Simulation summary

- CH<sub>5</sub>NO<sub>2</sub> in Pc, no. 7, at 4 GPa: r2SCAN+D3(BJ) (remark: without LO-TO splitting) highest-frequency Γ mode without LO–TO splitting 3319 cm-1
- Co1 Ir3 Sb4 Se4 in R3, no. 146, on the lattice of CoIr3Sb4Te4: r2SCAN meta-GGA (remark: without LO-TO splitting) highest-frequency Γ mode without LO–TO splitting 215 cm-1
- C4 Mo1 Si1 Ti2 in P3m1, no. 156: HSE06 hybrid DFT cell volume per atom 12.1 Å³/atom
- Ba1 Ca2 Y1 in P4/mmm, no. 123: HSE03 calculated electronic band gap 0.00 eV
- Mo3 Se2 Te6 Ti1 in P3m1, no. 156, +2% uniaxial strain along [1-100]: r2SCAN+rVV10 ⟨ε<sub>⊥</sub>⟩ -0.444 %
- Fe1 Li1 O6 Sn1 Zr1 in R3, no. 146: r2SCAN0 (remark: not the ground state) calculated electronic band gap 4.99 eV
- NbP2 in C2/m, +2.4% uniaxial strain along [010]: r2SCAN meta-GGA ΔE vs. the undeformed cell 6.627 meV atom⁻¹, σ (uniaxial, tension positive) 5.235 GPa
- ZrTi3S8 in R-3m: PET-OMAD-S (machine-learned potential) ΔE<sub>f</sub> -1.40 eV atom⁻¹
- C1 Hf1 N3 Ta3 in Pm-3m, no. 221: DFT (PBEsol) cell volume per atom 10.8 Å³/atom
- Ag1 Cu1 Nb1 in P6<sub>3</sub>/mmc, no. 194: r2SCAN-L cell volume per atom 15.6 Å³/atom
- MnP-type NiSi in Pnma, +4.5% biaxial strain in the (001) plane: DFT (PBEsol) cell volume per atom 12.3 Å³/atom [lab value: unstrained NiSi (Pnma): volume = 12.10 Å³/atom (diffraction)]
- Al1 Ir1 Nb1 Ti1 in F-43m, no. 216: LDA (VWN) (remark: not the ground state) DOS near E<sub>F</sub> (about ±0.2 eV) 1.337 states/eV per atom, average v<sub>F</sub> 2.482 10⁵ m/s, spin polarization near the Fermi level 4.42 %, maximum local spin moment 0.812 Bohr magnetons
- Cs1 In1 S2 in R-3m, no. 166: AM05 (remark: doubtful) orientationally averaged effective hole mass (harmonic average) 0.621 m_0
- Al4 In3 Sb7 in R3m, no. 160: HSE12s+SOC calculated electronic band gap 0.99 eV
- Cs3Li3P2 in R-3m: DFT (PBEsol) (remark: without LO-TO splitting) highest-frequency Γ mode without LO–TO splitting 523 cm-1
- AgAlGeS4 in I-4: SOGGA (remark: doubtful) CBM effective mass 0.35 m_0